[DFT-r2SCAN] SrLaZn₂Si₂ in P3̄m1, #164: volume = 23.2 A^3/atom
[DFT-PBEsol] ErZrTi₂P₂ in I4mm, #107: volume = 16.9 A^3/atom
[PET-MAD-S 1.6 (machine-learned potential)] Al2AsSb in I-42d, +1.2% biaxial strain in the (001) plane: volume = 26.4 A^3/atom
[B3LYP] stannite-type CuMn₂InSe₄ in I4̄2m, #121: volume = 26.4 A^3/atom
[WC] Bi₂O₂Se in I4/mmm, #139, (110) in-plane biaxial strain of +3%: volume = 19.0 A^3/atom; vs experiment: unstrained Bi2O2Se (I4/mmm): volume 18.49 Å³/atom (diffraction)
[SCAN+rVV10] ordered Ag₂Te₀.₅Se₀.₅ in P4mm, #99: volume = 25.1 A^3/atom
[DFT-r2SCAN] CsInSe₂ in I4̄m2, #119: volume = 33.3 A^3/atom
[DFT-PBEsol] BaHfP₂O₈ in P3̄m1, #164, (0001) in-plane biaxial strain of +0.75%: volume = 15.0 A^3/atom
[DFT-HSE06] ordered In₀.₂Al₀.₈N in I4̄m2, #119: volume = 11.3 A^3/atom
[MACE-MPA-0 (machine-learned potential)] Ti₄NiAl in I422, #97: volume = 15.8 A^3/atom
[PET-OMAD-S (machine-learned potential)] KHf₂N₃ in P3̄m1, #164: volume = 13.6 A^3/atom
[DFT (LDA)] Fr₃CsPt₂H₄ in Amm2, #38: volume = 24.2 A^3/atom
[WC] LiIrS₂ in P3̄m1, #164: volume = 15.7 A^3/atom
[DFT-HSE06] LiTiNO in Pmmn, #59: volume = 9.0 A^3/atom
[optB88-vdW] Rh2PtNiAl4 in R-3m: volume = 13.7 A^3/atom
[GAM] Sc3Au2Sn3 in P-62m: volume = 21.9 A^3/atom
[DFT (LDA)] SrBeSbH in P3m1, -3% uniaxial strain along [0001]: volume = 17.4 A^3/atom
[OFR2] KInS in P21/m, +1% biaxial strain in the (001) plane: volume = 29.4 A^3/atom
[HSE12s] Rb₂NaCaF₆ in Fm3̄m, #225, external pressure of 6 GPa: volume = 15.5 A^3/atom
[DFT-HSE06] MoPt2-type VPt2 in Immm, +2% biaxial strain in the (001) plane: volume = 14.5 A^3/atom; vs experiment: unstrained VPt2 (Immm): volume 14.39 Å³/atom (diffraction)
[HISS] CaScLi2Ga2 in P-3m1: volume = 20.9 A^3/atom
[PET-OMat-S (machine-learned potential)] Ti5VNiPd in Pmm2: volume = 15.2 A^3/atom
[DFT-HSE06] V₅Ir in Cmmm, #65: volume = 13.0 A^3/atom
[DFT (LDA)] CaN6 in Fddd: volume = 12.3 A^3/atom